TaRhCo$_2$ in P4/mmm | SevenNet-0 (machine-learned potential) | elastic stiffness coefficient c$_{44}$ 60.00 GPa | Poisson's ratio ν$_H$ in the Hill approximation 0.388 | longitudinal sound velocity v$_l$ (polycrystalline) 4.816 km/s | v$_t$ (polycrystal) 2.060 km/s | Debye temperature from elastic constants 293.8 K
CdHfMoO6 in P312 | PET-MAD-S 1.6 (machine-learned potential) | elastic stiffness coefficient c$_{44}$ 32.73 GPa | Poisson's ratio ν$_H$ in the Hill approximation 0.338 | longitudinal sound velocity v$_l$ (polycrystalline) 5.171 km/s | v$_t$ (polycrystal) 2.560 km/s | Debye temperature from elastic constants 366.3 K
ordered Hg$_{0.25}$Zn$_{0.75}$Se in P3m1 | PET-OMat-S+D3(BJ) (machine-learned potential) | elastic stiffness coefficient c$_{44}$ 19.65 GPa | Poisson's ratio ν$_H$ in the Hill approximation 0.330 | longitudinal sound velocity v$_l$ (polycrystalline) 3.766 km/s | v$_t$ (polycrystal) 1.897 km/s | Debye temperature from elastic constants 218.7 K
Pb$_2$SnSe$_3$ in P$\bar{3}$m1 | PBEsol | elastic stiffness coefficient c$_{44}$ 48.77 GPa | Poisson's ratio ν$_H$ in the Hill approximation 0.257 | longitudinal sound velocity v$_l$ (polycrystalline) 3.572 km/s | v$_t$ (polycrystal) 2.042 km/s | Debye temperature from elastic constants 221.4 K
BaFe$_2$HfO$_6$ in R3 | SevenNet-l3i5 (machine-learned potential) | elastic stiffness coefficient c$_{44}$ 32.82 GPa | Poisson's ratio ν$_H$ in the Hill approximation 0.311 | longitudinal sound velocity v$_l$ (polycrystalline) 5.046 km/s | v$_t$ (polycrystal) 2.642 km/s | Debye temperature from elastic constants 375.1 K
Ga$_3$AlN$_3$P in P3m1 | PET-MAD-S 1.6 (machine-learned potential) | elastic stiffness coefficient c$_{44}$ 67.50 GPa
ScZn$_3$C$_2$ in P6/mmm | PET-OMat-S (machine-learned potential) | elastic stiffness coefficient c$_{44}$ 36.09 GPa
BAl$_2$As$_3$ in P3m1 | PET-MAD-S 1.6 (machine-learned potential) | elastic stiffness coefficient c$_{44}$ 48.24 GPa
β-Si$_3$N$_4$ | PET-OMAD-S (machine-learned potential) | elastic stiffness coefficient c$_{44}$ 83.70 GPa | Poisson's ratio ν$_H$ in the Hill approximation 0.302 | H$_V$ (empirical estimate) 16.24 GPa | longitudinal sound velocity v$_l$ (polycrystalline) 10.94 km/s | v$_t$ (polycrystal) 5.822 km/s | Debye temperature from elastic constants 884.8 K; vs expt.: C44 = 108 GPa (single crystal, Brillouin scattering), Poisson's ratio = 0.27 (ceramic, 298 K, hot-pressed with Y2O3 sintering aid), microindentation hardness = 17 GPa (β), longitudinal speed of sound = 10.6 km/s (β, ceramic, sintered, acicular grains in fine-grained matrix); Si3N4 (phase not stated): transverse speed of sound = 6.25 km/s (ceramic), Debye temperature = 1248 K
GaCrP in P$\bar{6}$2m | PET-OMat-S (machine-learned potential) | elastic stiffness coefficient c$_{44}$ 39.89 GPa | Poisson's ratio ν$_H$ in the Hill approximation 0.361 | longitudinal sound velocity v$_l$ (polycrystalline) 5.674 km/s | v$_t$ (polycrystal) 2.648 km/s | Debye temperature from elastic constants 375.4 K
Li2TiWO6 in R3 | PET-OMAD-S (machine-learned potential) | elastic stiffness coefficient c$_{44}$ 58.50 GPa | Poisson's ratio ν$_H$ in the Hill approximation 0.254 | longitudinal sound velocity v$_l$ (polycrystalline) 6.044 km/s | v$_t$ (polycrystal) 3.470 km/s | Debye temperature from elastic constants 533.5 K
ordered HgSe$_{0.5}$Te$_{0.5}$ in P$\bar{4}$m2, in the Cd$_2$SeTe lattice | PBE (remark: doubtful) | elastic stiffness coefficient c$_{44}$ 14.49 GPa | Poisson's ratio ν$_H$ in the Hill approximation 0.385 | longitudinal sound velocity v$_l$ (polycrystalline) 2.726 km/s | v$_t$ (polycrystal) 1.180 km/s | Debye temperature from elastic constants 123.7 K
KCuO in I4/mmm | PET-OMAD-S (machine-learned potential) | elastic stiffness coefficient c$_{44}$ 8.68 GPa | Poisson's ratio ν$_H$ in the Hill approximation 0.290 | longitudinal sound velocity v$_l$ (polycrystalline) 4.087 km/s | v$_t$ (polycrystal) 2.222 km/s | Debye temperature from elastic constants 275.4 K
PVO4 in I41/a | PET-OMAD-S (machine-learned potential) | elastic stiffness coefficient c$_{44}$ 65.87 GPa | Poisson's ratio ν$_H$ in the Hill approximation 0.344 | longitudinal sound velocity v$_l$ (polycrystalline) 7.954 km/s | v$_t$ (polycrystal) 3.881 km/s | Debye temperature from elastic constants 631.8 K
α-Mg$_3$Sb$_2$, in the Mg$_3$Bi$_2$ lattice | PET-OMAD-S (machine-learned potential) | elastic stiffness coefficient c$_{44}$ 10.22 GPa | Poisson's ratio ν$_H$ in the Hill approximation 0.341 | longitudinal sound velocity v$_l$ (polycrystalline) 3.624 km/s | v$_t$ (polycrystal) 1.781 km/s | Debye temperature from elastic constants 197.2 K; vs expt.: unstrained Mg3Sb2 (P-3m1): longitudinal speed of sound = 3.79 km/s, transverse speed of sound = 1.984 km/s (polycrystal, resonant ultrasound spectroscopy), Debye temperature = 241 K (single crystal, calorimetric, T^3 term of low-temperature heat capacity)
ordered Sn$_{0.125}$Ge$_{0.875}$ in P3m1 | GFN1-xTB (tight binding) | elastic stiffness coefficient c$_{44}$ 23.87 GPa